[LDA (VWN)] VAu5 (P2/m), +1.5% (001) biaxial strain: density of states within about 0.4 eV of the Fermi level = 0.760 states/eV per atom, largest spin moment on one atom = 2.245 μB
[DFT-r2SCAN] Nb11Os (Immm), at a pressure of 6 GPa: lattice constant a = 4.591 Å, lattice constant b = 6.499 Å, lattice constant c = 13.71 Å, density = 9.843 g/cm³, mean distance to the nearest neighbour = 2.777 Å, shortest distance from Os to its first shell of neighbours = 2.761 Å
[DFT-HSE06] MgAu2Ga (P4/mmm): density of states within about 0.2 eV of the Fermi level = 0.250 states/eV per atom
[DFT-PBEsol] Cs2RbRhF6 (R-3), under +1.5% shear between [11-20] and [0001]: mean distance to the nearest neighbour = 2.272 Å, shortest distance from Rb to its first shell of neighbours = 2.602 Å, longest distance from Rb to its first shell of neighbours = 2.648 Å
[DFT-PBEsol] MgScZr (I4mm): volume = 22.6 Å³/atom
[PET-OMat-S (machine-learned potential)] ScInN2 (P3m1), at 12 GPa: mean lattice thermal conductivity at 300 K = 38.75 W/(m K), lattice thermal conductivity across the c axis at 300 K = 32.91 W/(m K), lattice thermal conductivity along the c axis at 300 K = 50.43 W/(m K), mean lattice thermal conductivity at 300 K with a single isotope of each element = 38.84 W/(m K)
[DFT-r2SCAN] BaC2 (C2/c) (remark: without LO-TO splitting): top optical phonon = 1895 cm-1; vs measured: BaC2 (I4/mmm): highest zone-centre phonon 1832 cm⁻¹ (powder)
[MACE-MPA-0 (machine-learned potential)] K2H6PbO6 (R-3) (remark: doubtful: it relaxed to a cell whose proportions differ from the given one's by over 8%): energy of formation = -1.33 eV/atom
[DFT-r2SCAN] Rh2CdZn3 (Cmmm): density of states within about 0.2 eV of the Fermi level = 0.317 states/eV per atom
[DFT-PBEsol] Ca2RuNi2 (Immm): density of states within about 0.2 eV of the Fermi level = 0.943 states/eV per atom, shear modulus (Hill average) = 41.18 GPa, Young's modulus (Hill average) = 106.3 GPa, Drude plasma energy (mean over directions) = 3.396 eV, resistivity times mean free path, ρλ (mean over directions) = 16.81 10⁻¹⁶ Ω m², Poisson's ratio (Hill average) = 0.291
[AM05] Pb4Mg3Se2Te5 (R3m) (remark: doubtful: it includes the strain energy of another functional's geometry): energy of formation = -0.50 eV/atom
[DFT-r2SCAN] Hg3In3As2PSe3 (Cm), +4.5% (010) biaxial strain: longest distance from P to its first shell of neighbours = 2.641 Å, strain normal to the (010) plane = -3.265 %
[DFT-HSE06] YCd2AsO6 (R3), fixed YCd2SbO6 cell: computed smallest direct gap = 2.992 eV
[rev-vdW-DF2] K2GeBr4 (C2/m), on the lattice of K2SnBr4 (remark: doubtful: it relaxed to a cell whose proportions differ from the given one's by over 8%; without LO-TO splitting): top optical phonon = 139 cm-1
[DFT-r2SCAN] AcTlSe2 (R-3m) (remark: without LO-TO splitting): top optical phonon = 141 cm-1
[DFT (LDA)] NaRbO2 (Imm2): hole mass (harmonic mean over directions) = 4.410 m_e
[r²SCAN+D3(BJ)+SOC] Sc3In3Ga2N8 (P2/m): mean electron mass = 0.23 m_e
[DFT-PBEsol] Rb2K3NaO2Te (Pmm2) (remark: doubtful): static permittivity = 7.7
[PBEsol+DMFT] TiRhIr2Al8 (P4/mmm): largest lasting moment of a d shell in the paramagnet = 0.250 μB, largest instantaneous moment of a d shell = 1.689 μB, mass enhancement of the quasiparticles = 1.109
[DFT-HSE06] perovskite KZnF3 (Pm-3m), at a pressure of 10 GPa: lattice constant a = 3.943 Å, density = 4.374 g/cm³, mean distance to the nearest neighbour = 2.135 Å, shortest distance from K to its first shell of neighbours = 2.788 Å, longest distance from K to its first shell of neighbours = 2.788 Å, change in volume = -9.696 %; vs measured: KZnF3 (cubic perovskite, Pm-3m) at ambient pressure: a = 4.058 Å; KZnF3 (perovskite, Pm-3m) at ambient pressure: density 4.02 g/cm³
[SevenNet-0 (machine-learned potential)] HfCuRhIn (F-43m): volume = 16.9 Å³/atom
[PET-MAD-S 1.6+D3(BJ) (machine-learned potential)] skippenite (Bi2Se2Te) (R-3m), at a pressure of 6 GPa: volume = 27.3 Å³/atom; vs measured: Bi2Se2Te (R-3m) at ambient pressure: volume 29.43 Å³/atom (diffraction)
[r²SCANh+SOC] CdZn3Hg2S5Se (Cm), +3.6% (001) biaxial strain: computed smallest direct gap = 1.306 eV, energy relative to the unstrained cell = 20.88 meV/atom, mean in-plane stress, positive in tension = 3.985 GPa
[MACE-MPA-0 (machine-learned potential)] Ta3WMo2 (P4/mmm): bulk modulus = 281 GPa
[TPSS] BaCaBiBr (R-3m): computed band gap = 1.89 eV
[DFT-HSE06] SnGe4SSe4 (R3m), -1% strain applied along the [0001] axis: computed smallest direct gap = 0.632 eV, energy relative to the unstrained cell = 0.168 meV/atom, uniaxial stress, positive in tension = -0.230 GPa
[DFT-r2SCAN] In2AlGa3N6 (P1): computed band gap = 1.51 eV
[HSE06+D3(BJ)] LaIBr2 (Cmc21), +2% uniaxial strain along [100] (remark: without LO-TO splitting): top optical phonon = 163 cm-1
[DFT-PBEsol] Ba2Cd3AgGe4 (C222) (remark: doubtful): density of states within about 0.2 eV of the Fermi level = 0.196 states/eV per atom
[DFT-PBEsol] Pb2Zn4S5Se (R3m): computed smallest direct gap = 0.749 eV
[DFT-PBEsol] CsRbLi2Te2 (P4mm): static permittivity = 8.8
[PET-OMAD-S (machine-learned potential)] AgInAu (Ima2) (remark: without LO-TO splitting): top optical phonon = 196 cm-1